## Sc2Ni4AlSi3 (space group P-4m2)
r2SCAN results
worst-axis ρ0λ: 15.9 ×10⁻¹⁶ Ω m²

## CuLa₂S₅Sn (space group Cmc2₁, no. 36), 119Sn Mössbauer spectrum
r2SCAN results
Sn isomer shift δ (vs. CaSnO₃ or SnO₂): 2.88 mm/s
Mössbauer quadrupole splitting of tin: 0.28 mm/s
Sn-site Vzz: -3.37 ×10²¹ V/m²
asymmetry parameter η of the Sn EFG tensor: 0.12

## C₁₃H₉N₃O₅ (space group P2₁, no. 4)
r2SCAN results
r2SCAN gap without SOC: 2.19 eV

## Ba₂Cu₂La₂O₁₁Ti₂ (space group P4/mmm, no. 123)
HSE06 results
theoretical bandgap: 2.66 eV

## MnNpO₆Ra₂ (space group Fm3̄m, no. 225)
r²SCAN+U results
ΔHf: -2.98 eV atom⁻¹

## MnP-type iridium monosilicide (space group Pnma, no. 62)
r2SCAN results
ε″ (interband, 0.5 eV): 7.8
ε″ (interband, 0.75 eV): 5.6
ε″ (interband, 1 eV): 5.8
ε″ (interband, 1.25 eV): 6.4
ε″ (interband, 1.5 eV): 6.1
ε″ (interband, 2 eV): 7.7

## F₆GaPu (space group R3̄m, no. 166)
HSE06 results
theoretical bandgap: 3.74 eV

## GaPdRh₂Sc₄ (space group R3̄m, no. 166)
r2SCAN results
Sc 3d electron count per atom (filled states): 1.8
occupied Sc 3d band center relative to the Fermi level: -2.39 eV
Rh 4d electron count per atom (filled states): 8.4
occupied Rh 4d band center relative to the Fermi level: -2.69 eV
Pd 4d electron count per atom (filled states): 9.3
occupied Pd 4d band center relative to the Fermi level: -3.86 eV

## RuGa2 (space group Fddd)
r2SCAN results
K0: 180 GPa

## La3Y2In (space group P-1)
r2SCAN results
ΔHf: -0.20 eV atom⁻¹

## B₂Ca₃N₄ (space group C2/m, no. 12)
r2SCAN results
B 2p electron count per atom (filled states): 1.5
VBM-referenced center of mass of the occupied B 2p partial DOS: -3.13 eV
N 2p electron count per atom (filled states): 4.5
VBM-referenced center of mass of the occupied N 2p partial DOS: -2.39 eV

## Ag₄Sr₂Zn₅ (space group Fmmm, no. 69)
r2SCAN results
K0: 60 GPa

## dinickel germanide (space group P4/nmm, no. 129)
r2SCAN results
unscreened Drude plasma energy: 3.07 eV
smallest eigenvalue of the unscreened plasma frequency tensor: 2.72 eV
energy of the lowest plasmon mode: 18.17 eV
−ε′/ε″ (633 nm): 0.15
αs (opaque sample): 39 %
T_lum (film thickness 10 nm): 23 %

## 1212-type Ba₂Cu₂O₇PrTl
r²SCAN+U results
abs(ms) on Cu (SOC, no 4f moments): 0.63 μ_B

## TaRu2P (space group Pnma)
r2SCAN results
absorption cross section per particle volume (C_abs/V) for a small sphere immersed in water, 400 to 700 nm: 6.4 μm²/μm³
absorption cross section per particle volume (C_abs/V) for a small sphere immersed in water, 700 to 1350 nm: 2.0 μm²/μm³

## Cl₉Cs₃Mo₂ (space group P6₃/mmc, no. 194)
r²SCAN+U+rVV10 results
average volume per atom: 29.2 Å3/atom
expt.: volume = 29.37 Å³/atom (diffraction)